IrCuF8 (iridium copper fluoride) in Imm2, orthorhombic, -2.25% uniaxial strain along [100] by DFT-PBE -> maximum site-projected spin moment 1.178 μ_B
MgCoF4 (magnesium cobalt fluoride) in Cmmm, orthorhombic by DFT-PBEsol -> maximum site-projected spin moment 2.684 μ_B
MnFeF4 (manganese iron fluoride) in Cmmm, orthorhombic by hybrid DFT (HSE06) -> maximum site-projected spin moment 4.223 μ_B
quadruple perovskite BiMn7O12 in Cm, monoclinic by PBE+U -> maximum site-projected spin moment 4.040 μ_B
Eu2Si5N8 in Pmn21, orthorhombic by PBE+U -> maximum site-projected spin moment 6.740 μ_B [lab value: ordered moment 7 μB (for Eu, 4.5 K, saturation magnetisation at 5 T)]
SbVP2Cl2 in P-6m2, hexagonal by PBE+D3(BJ) (remark: doubtful) -> maximum site-projected spin moment 0.184 μ_B
LiFeMnO4 in Imma by DFT (r2SCAN) -> maximum site-projected spin moment 4.110 μ_B
MnP-type iron monophosphide in Pnma, orthorhombic, +2.25% shear strain between [010] and [001] by DFT-PBE -> maximum site-projected spin moment 0.713 μ_B [lab value: unstrained FeP (MnP type, Pnma): ordered moment 0.41 μB (for Fe, double helix)]
sodium ferrate (Na2FeO4) in Cmcm, orthorhombic, -1.6% biaxial strain in the (001) plane by DFT (r2SCAN) -> maximum site-projected spin moment 1.299 μ_B
Mn2SbO5 in P-1, triclinic by PBE+U -> maximum site-projected spin moment 3.980 μ_B
CsGaRe2O6 (cesium gallium rhenium oxide) in P4/mmm, tetragonal, -1% biaxial strain in the (001) plane by DFT-PBEsol (remark: doubtful) -> maximum site-projected spin moment 0.175 μ_B, strain energy Es 3.489 meV atom⁻¹
InBi2FeO6 in R3 by DFT-PBE -> maximum site-projected spin moment 4.126 μ_B
MnCo2O4 in I41/amd by DFT-PBE -> maximum site-projected spin moment 3.915 μ_B
Li2CdMn3O8 (lithium cadmium manganese oxide) in R-3m, rhombohedral, +3% biaxial strain in the (11-20) plane by DFT-PBE -> maximum site-projected spin moment 2.513 μ_B, strain energy Es 11.27 meV atom⁻¹, half-trace of the in-plane stress tensor (compression negative) 5.099 GPa
Ag4Fe2O5 (silver iron oxide) in Fddd, orthorhombic by PBE+U -> maximum site-projected spin moment 4.200 μ_B
Mn2ZrWO8 (manganese zirconium tungsten oxide) in Amm2, orthorhombic by DFT (r2SCAN) -> maximum site-projected spin moment 3.119 μ_B